Calculated properties

- Bi3SSbSeTe4, two-dimensional crystal: DFT (PBEsol) calculated minimum direct band gap 1.204 eV
- cubic perovskite CaO3Ti, P = 4 GPa: rigid-ion Morse (force field) average volume per atom 11.2 Å³ per atom; vs experiment: CaO3Ti (Pnma) at ambient pressure: volume = 11.17 Å³/atom (298 K, diffraction)
- Al4CuRu (P4/mmm): MACE-MPA-0 (machine-learned potential) enthalpy of formation -0.33 eV/atom
- BaCClNS (P21/m), uniaxial ε_[010] = +3%, ε⊥ = 0: PBE+D3(BJ) calculated minimum direct band gap 4.299 eV
- thortveitite-type In2Ge2O7 (C2/m), -0.5% uniaxial strain along [001]: PET-OMat-S (machine-learned potential) average volume per atom 13.5 Å³ per atom; vs experiment: unstrained In2Ge2O7 (C2/m): volume = 12.73 Å³/atom (300 K, diffraction)
- SiSn (C2/c): DFT-LDA calculated bandgap energy 0.00 eV
- GaInO6Y2 (R3): DFT (PBEsol) average volume per atom 12.7 Å³ per atom
- BaO6PbTi2 (Pm), -0.5% (001) biaxial strain: DFT (PBEsol) unit-cell edge length a 3.923 angstrom, lattice parameter b 5.599 angstrom, lattice parameter c 5.690 angstrom, mass density 7.125 g/cc, mean nearest-neighbour distance 2.028 angstrom, minimum first-shell distance around Pb 2.473 angstrom